First-principles data

crystal; symmetry; case; functional; mean atomic volume [A^3/atom]; lab value
tetragonal Nb2ZrTiN4; #99; -; r2SCAN; 10.8; -
SnGeSi4; I-4m2; +4.5% biaxial strain in the (001) plane; GFN1-xTB (tight binding); 24.6; -
tetragonal diplatinum silicide; #139; [100] axis strained uniaxially by +0.75%; CHGNet 0.3.0 (machine-learned potential); 15.8; unstrained Pt2Si (I4/mmm): volume 15.49 Å³/atom (diffraction)
hcp lutecium; -; -; r2SCAN; 29.0; volume 29.50 Å³/atom (diffraction)
C15 LaMg2; #227; -; r2SCAN; 28.3; volume 28.27 Å³/atom (diffraction)
rhombohedral NaNGeO; #160; -; PBEsol; 17.3; -
MoGeSi; P4/nmm; -; PBE; 14.6; -
hexagonal close-packed technetium; -; -; PBE; 14.3; volume 14.30 Å³/atom (diffraction)
cubic barium difluoride; #225; at 2.5 GPa; PET-OMAD-S (machine-learned potential); 18.7; BaF2 (Fm-3m) at ambient pressure: volume 19.86 Å³/atom (diffraction)
cubic HfNiGe; #216; -2.4% (001) biaxial strain; PBEsol; 15.7; -
trigonal Pb2HgTe3; #164; -; LDA; 30.1; -
shandite-type Ni3Pb2Se2; -; -; PET-OMAD-S (machine-learned potential); 18.2; volume 18.59 Å³/atom (diffraction)
hcp elemental lithium; -; [0001] axis strained uniaxially by +3%; PBEsol; 20.8; unstrained Li (P63/mmc): volume 21.34 Å³/atom (78 K, diffraction)
dhcp metallic silver; -; P63/mmc before relaxation; optB86b-vdW; 17.1; volume 18.04 Å³/atom (diffraction)
tetragonal CaRh2P2; #139; -; PBE; 16.1; -
AlB2-type TiB2; P6/mmm; at 5 GPa; PET-OMAD-S (machine-learned potential); 8.2; TiB2 (P6/mmm) at ambient pressure: volume 8.55 Å³/atom (diffraction)
tetragonal HfTaNbC3; #107; -; PBEsol; 11.3; -
rock-salt TiN; Fm-3m; at 1.5 GPa; PBE; 9.6; TiN (Fm-3m) at ambient pressure: volume 9.49 Å³/atom (diffraction)
trigonal InGaN2; #156; -; PBEsol; 13.4; -
gold; -; at 8 GPa; SevenNet-l3i5 (machine-learned potential); 17.2; Au (Fm-3m) at ambient pressure: volume 16.96 Å³/atom (diffraction)
tetragonal Zn2SSe; #115; -; PBE+D3; 21.0; -
tetragonal Ge2C; #141; -; PET-OMAD-S (machine-learned potential); 15.1; -
chalcopyrite CuGaSe2; I-42d; -; PBEsol; 21.5; volume 21.76 Å³/atom (293 K, diffraction)
tetragonal InBN2; #115; -3% (001) biaxial strain; PBEsol; 9.5; -
trigonal GaAlP2; #156; -; r2SCAN; 20.4; -
tetragonal TiSiN; #119; -; PBEsol; 11.0; -
galena (lead monosulfide); -; -; PBEsol; 25.7; volume 26.06 Å³/atom (250 K, diffraction)
trigonal ZrWN; #156; -; PET-MAD-S 1.6 (machine-learned potential); 13.9; -
cubic Cs3KCl4; #221; -; PBEsol; 39.1; -
ω-titanium; -; at 3 GPa; LDA; 15.5; Ti (P63/mmc) at ambient pressure: volume 17.64 Å³/atom (diffraction)
rock-salt rubidium fluoride; -; at 1 GPa; LDA; 20.0; RbF (Fm-3m) at ambient pressure: volume 22.43 Å³/atom (diffraction)
trigonal InAlP2; #156; -; PET-OMAD-S (machine-learned potential); 22.8; -